DFT results

Li3PSe4 (lithium tetraselenophosphate) (P-43m, No. 215), using the Li3PS4 cell parameters
functional: MVS
theoretical band gap E_g: 2.49 eV

NbCu3 (I4/mmm, No. 139)
functional: r²SCAN
average DOS within approximately ±0.2 eV of the Fermi level: 0.365 states/eV per atom
average Fermi velocity: 4.173 10⁵ m/s
direction-averaged Drude plasma frequency: 3.662 eV
basal-plane Drude plasma energy ħω_p: 3.674 eV
Drude plasma energy ħω_p along the c axis: 3.638 eV
ρ_0λ averaged over transport directions: 17.13 10⁻¹⁶ Ω m²

Ba2ZrS2Te2 (I4/mmm)
functional: PBEsol
polycrystalline shear modulus in the Voigt-Reuss-Hill approximation: 25.32 GPa
VRH-averaged elastic modulus E: 65.00 GPa
elastic tensor component C11: 115.9 GPa
elastic tensor component C12: 36.58 GPa
elastic tensor component C13: 18.03 GPa
elastic tensor component C33: 83.64 GPa

stannite BeCu2SnS4
functional: PBEsol
elastic tensor component C44: 46.98 GPa
VRH Poisson's ratio: 0.317
longitudinal acoustic velocity (polycrystalline average): 5.436 km/s
polycrystalline transverse sound velocity: 2.811 km/s
Debye temperature from elastic wave velocities: 357.8 K

Fr2CaCl4 (I4/mmm, No. 139)
functional: r²SCAN
remark: without LO-TO splitting
highest-frequency Γ mode without LO–TO splitting: 270 cm^-1

GeCO2Cl (C2/m, No. 12), using the PbCO2Cl cell parameters
functional: r²SCAN
average nearest-neighbour interatomic distance: 1.629 Å
⟨d_NN⟩ (Ge site, 4-fold coordination): 2.327 Å

InMnVCl6 (P312, No. 149)
functional: rMGGAC
net magnetization: 0.78 μB per atom

SnHf2SiO8 (Immm, No. 71)
functional: PBEsol
enthalpy of formation: -2.87 eV/atom

Zn3Se2O (Cmc21, No. 36)
functional: PET-MAD-S 1.6+D3(BJ) (machine-learned potential)
polycrystalline transverse sound velocity: 2.433 km/s
Debye temperature from elastic wave velocities: 309.8 K

LaH2Br (R-3m, No. 166)
functional: r2SCAN+D3(BJ)
remark: without LO-TO splitting
highest-frequency Γ mode without LO–TO splitting: 1094 cm^-1

Ga3P2Sb (Imm2, No. 44)
functional: HSE06
theoretical band gap E_g: 1.43 eV
lab value: Ga3P2Sb (alloy, F-43m): band gap = 1.65 eV (film)

ZrTeSe4 (C2/m, No. 12)
functional: r2SCAN+D3(BJ)
orientationally averaged effective hole mass (harmonic average): 0.179 m_0

Hf2V3Cu (R-3m, No. 166)
functional: HSE06
theoretical band gap E_g: 0.00 eV

CaVZnF6 (P312), on the lattice of SrVZnF6
functional: HSE06
average nearest-neighbour interatomic distance: 2.117 Å
⟨d_NN⟩ (Ca site, 6-fold coordination): 2.386 Å

MgHg5S5Se (Cm, No. 8)
functional: r²SCAN
density: 6.738 g/cm3
average nearest-neighbour interatomic distance: 2.536 Å
a-axis lattice constant: 18.22 Å
b: 4.200 Å
c-axis lattice parameter: 8.391 Å
lattice parameter β (conventional cell): 103.5 degrees

Ta2Nb3 (Fmmm)
functional: HSE06
average DOS within approximately ±0.2 eV of the Fermi level: 1.180 states/eV per atom

PbVO2H (P4/mmm, No. 123)
functional: BLYP
remark: not the ground state
net magnetization: 0.38 μB per atom

Zn2ScPd2 (C2/m, No. 12)
functional: LDA
enthalpy of formation: -0.67 eV/atom

CaMgAu2 (P4/mmm, No. 123)
functional: optB88-vdW
average DOS within approximately ±0.4 eV of the Fermi level: 0.400 states/eV per atom

3R-MoSSe (R3m, No. 160)
functional: PET-OMat-S+D3(BJ) (machine-learned potential)
lowest optical-branch frequency at the BZ center (negative for an imaginary mode): 205.7 cm^-1

Ga (R-3m)
functional: r2SCAN+SOC
average volume per atom: 21.7 Å³/atom
lab value: Ga (Cmcm): volume = 18.68 Å³/atom (257 K, diffraction)

Zr2CrAu (Fm-3m, No. 225), using the Zr2MoAu cell parameters
functional: PET-OMat-S (machine-learned potential)
remark: without LO-TO splitting
highest-frequency Γ mode without LO–TO splitting: 167 cm^-1

ZrPd4Pt4 (Cm, No. 8)
functional: PET-OMat-S (machine-learned potential)
compression modulus: 195 GPa

Sc4InAl (P-6m2, No. 187), +1.5% [0001]/[1-100] shear strain
functional: HSE06
average DOS within approximately ±0.2 eV of the Fermi level: 0.966 states/eV per atom
ΔE vs. the undeformed cell: 0.815 meV per atom
shear component of the stress tensor: 0.775 GPa

Mg4SnSiO8 (I-4, No. 82)
functional: PBEsol
enthalpy of formation: -2.47 eV/atom

AgPtCu (P4/nmm, No. 129), using the CoPtCu cell parameters
functional: r²SCAN
remark: without LO-TO splitting
highest-frequency Γ mode without LO–TO splitting: 311 cm^-1

Mg2PtAl (P63/mmc, No. 194)
functional: HSE06
lowest optical-branch frequency at the BZ center (negative for an imaginary mode): 74.25 cm^-1

Mg4InNbO8 (F-43m, No. 216)
functional: TASK
remark: doubtful
electron effective mass m*: 3.73 m_0

ZrGeO4 (I41/a), +0.8% biaxial strain in the (100) plane
functional: PBEsol
remark: without LO-TO splitting
highest-frequency Γ mode without LO–TO splitting: 759 cm^-1
lab value: unstrained ZrGeO4 (I41/a): highest zone-centre phonon = 802 cm⁻¹ (powder, Raman spectroscopy)

Au2In2B (Immm, No. 71)
functional: r2SCAN+SOC
remark: doubtful: it includes the strain energy of another functional's geometry
enthalpy of formation: 0.29 eV/atom

Fr2Ag3Au3S4 (P-1)
functional: PET-MAD-S 1.6 (machine-learned potential)
remark: doubtful: it relaxed to a cell whose proportions differ from the given one's by over 8%
polycrystalline transverse sound velocity: 0.930 km/s
Debye temperature from elastic wave velocities: 98.14 K

kesterite Cu2ZnGeS4 (I-4), -1.5% biaxial strain in the (110) plane
functional: r²SCAN
average volume per atom: 18.2 Å³/atom